Simulation summary

compound, system, measured, method, net moment [μB/atom]
Heusler FeCo₂Si, biaxially strained by -0.5% in the (001) plane, "unstrained FeCo2Si (Fm-3m): saturation moment per atom = 1.48 μB (1.8 K, SQUID magnetometry)", DFT-PBE, 1.36